Bi2Hg3 in P-3m1, trigonal
functional: PBEsol
remark: doubtful: it relaxed to a cell whose proportions differ from the given one's by over 8%
volume per atom: 30.3 Å^3/atom

ClITl2 in Amm2, orthorhombic
functional: LDA
calculated band gap Eg: 1.49 eV

Bi2FeO6Ru in Cm, monoclinic
functional: HSE06
magnetic moment per atom: 0.60 μ_B/atom

Ba2LaNbO6 in C2/m, -3.6% biaxial strain in the (001) plane, other dimensions held
functional: r2SCAN
CBM effective mass: 0.79 m_e

CGeSi4 in P3m1, trigonal, +2% biaxial strain in the (0001) plane
functional: MACE-MPA-0 (machine-learned potential)
elastic strain energy: 5.553 meV/atom
average in-plane stress (σxx + σyy)/2 (tensile > 0): 2.555 GPa

4H-SZn in P6_3mc, hexagonal
functional: rSCAN
volume per atom: 19.5 Å^3/atom
experimental value: volume = 19.81 Å³/atom (4-layer polytype, diffraction)

C5NbTa4 in I4/mmm, tetragonal
functional: PET-OMAD-S (machine-learned potential)
C44: 106.8 GPa
Poisson's ratio νH in the Hill approximation: 0.284
vL (polycrystal): 6.160 km s⁻¹
aggregate shear-wave velocity VS: 3.384 km s⁻¹
Debye temperature from elastic constants: 505.7 K

wurtzite MgTe in P63mc
functional: PBEsol
remark: doubtful
volume per atom: 33.4 Å^3/atom
experimental value: volume = 32.42 Å³/atom (diffraction)

NbSSe7W3 in P3m1, trigonal, +1% uniaxial strain along [1-100]
functional: PBE
N(E) within ~0.4 eV of EF: 0.209 states/eV per atom

Cs2GeCl6 in Fm-3m, -2.25% biaxial strain in the (001) plane
functional: PBE
remark: without LO-TO splitting
highest Γ-point phonon frequency: 291 1/cm

O6PbSrZr2 in Cmmm, orthorhombic
functional: WC
formation energy from the elements: -3.14 eV/atom

Ba3O9SnTa2 in P6_3/mmc, hexagonal
functional: MACE-MPA-0 (machine-learned potential)
formation energy from the elements: -2.84 eV/atom

YAl3B2N6 in Cm
functional: PBE
remark: doubtful: it includes the strain energy of another functional's geometry
formation energy from the elements: -0.81 eV/atom

ScGe2BiSe5 in P3m1, +2% biaxial strain in the (0001) plane
functional: rev-vdW-DF2
elastic strain energy: 4.283 meV/atom
average in-plane stress (σxx + σyy)/2 (tensile > 0): 1.376 GPa

LiCrF3 in P213
functional: PBEsol
N(E) within ~0.4 eV of EF: 0.328 states/eV per atom
spin polarization ratio near the Fermi energy: 100 %
maximum atom-resolved spin moment: 3.177 Bohr magnetons

MnTe2Zn in Cm, monoclinic
functional: PBEsol
cell parameter a: 7.357 Å
unit-cell edge length b: 4.323 Å
cell parameter along the c axis: 7.544 Å
D_calc: 5.494 g cm⁻³
mean nearest-neighbour (NN) spacing: 2.625 Å
interaxial angle β in the conventional cell: 108.9 degrees

NbAs in I41md
functional: PBEsol
remark: without LO-TO splitting
highest Γ-point phonon frequency: 271 1/cm
experimental value: highest zone-centre phonon = 268.2 cm⁻¹ (non-centrosymmetric body-centred tetragonal (NbAs type), single crystal, 300 K, polarized micro-Raman)

Pb4S3Se in Cmmm, orthorhombic, -3% biaxial strain in the (001) plane
functional: PBE
cell parameter a: 8.317 Å
unit-cell edge length b: 11.76 Å
cell parameter along the c axis: 4.387 Å
D_calc: 7.771 g cm⁻³
mean nearest-neighbour (NN) spacing: 2.929 Å
shortest center-to-vertex distance in the Se coordination polyhedron: 2.984 Å

Hf2S5SeTa in Cm, monoclinic
functional: LDA
N(E) within ~0.2 eV of EF: 0.298 states/eV per atom

F6MnNaNi in C2/c, monoclinic
functional: PBE+U
volume per atom: 12.1 Å^3/atom

HfMg2O6Si in R3, rhombohedral
functional: PBE
remark: doubtful
hole effective mass mh* harmonically averaged over directions: 3.008 m_e

L12 FeNi3 in Pm-3m, cubic, at 2.5 GPa
functional: LDA
N(E) within ~0.2 eV of EF: 0.814 states/eV per atom
Fermi velocity averaged over the Fermi surface: 2.684 10⁵ m/s
spin polarization ratio near the Fermi energy: -60.33 %
maximum atom-resolved spin moment: 2.742 Bohr magnetons
experimental value: FeNi3 (Pm-3m) at ambient pressure: ordered moment = 2.97 μB (for Fe, neutron diffraction)

BaCaSi4 in P2/m, monoclinic
functional: LDA
remark: doubtful: it includes the strain energy of another functional's geometry
formation energy from the elements: -0.42 eV/atom

Co5N8 in F-43m, cubic
functional: PBEsol
remark: doubtful
formation energy from the elements: 0.60 eV/atom

PtSTe, sheet
functional: PBEsol
remark: doubtful
N(E) within ~0.2 eV of EF: 0.986 states/eV per atom

Ga3Te2Se, sheet, +1.5% biaxial strain in its plane
functional: PBE0@PBE
calculated minimum direct energy gap: 2.650 eV

Ir3LaSi2 in P6/mmm, hexagonal, -1% biaxial strain in the (0001) plane
functional: r2SCAN
volume per atom: 16.6 Å^3/atom

Ni
functional: PBE
bulk modulus B: 201 GPa
experimental value: bulk modulus = 186 GPa

AlN in F-43m
functional: GW (G0W0@LDA)
calculated band gap Eg: 4.84 eV
experimental value: band gap = 5.34 eV (zincblende)

S2Se2SnTi in P3m1, trigonal
functional: optB88-vdW
remark: doubtful: it includes the strain energy of another functional's geometry
formation energy from the elements: -0.81 eV/atom

MgNb2Se6 in P42/mnm
functional: RPBE
remark: doubtful: it includes the strain energy of another functional's geometry
formation energy from the elements: -0.58 eV/atom

NbO4Sb in Pnna, orthorhombic
functional: TPSS
remark: doubtful: it includes the strain energy of another functional's geometry
relative total energy (Cmmm phase taken as zero): -200.7 meV/atom